First-principles data

CaO / HSE06 / theoretical minimum direct band gap: 5.762 eV; vs expt.: smallest direct gap = 7.08 eV (assigned to Γ though others put the least direct gap at X, at an unstated temperature)
tetragonal CSi9 (I-4) / HSE03 / theoretical minimum direct band gap: 1.540 eV
MgO (Fm-3m), -0.8% biaxial strain in the (111) plane / HSE06@PBE / theoretical minimum direct band gap: 6.352 eV; vs expt.: unstrained MgO (rocksalt, Fm-3m): band gap = 7.77 eV (300 K)
monoclinic GeSiO4 (P21), ε_biax = -1.5% in the (001) plane, all other strains zero / HSE06@PBE / theoretical minimum direct band gap: 6.110 eV
TaN (I41md), -0.5% biaxial strain in the (110) plane / PBEsol0 / theoretical minimum direct band gap: 1.877 eV
rock-salt LuN / WC / theoretical minimum direct band gap: 0.748 eV; vs expt.: smallest direct gap = 1.55 eV (optical absorption edge)
chalcopyrite AgAlTe2 / PBEsol / theoretical minimum direct band gap: 1.096 eV; vs expt.: band gap = 2.3 eV
tetragonal MgZnTe2 (P-4m2) / GW (G0W0 from PBE) / theoretical minimum direct band gap: 2.345 eV
cubic CsPbF3 (Pm-3m) / PBEsol+D3(BJ) / theoretical minimum direct band gap: 2.561 eV
monoclinic ZrPtS4 (P2/c), at 1 GPa / HSE06@PBE / theoretical minimum direct band gap: 1.409 eV
trigonal GeSi3 (P3m1) / HSE06 / theoretical minimum direct band gap: 1.361 eV
monoclinic Ba2LaAg5Te6 (C2/m) / PBEsol / theoretical minimum direct band gap: 1.059 eV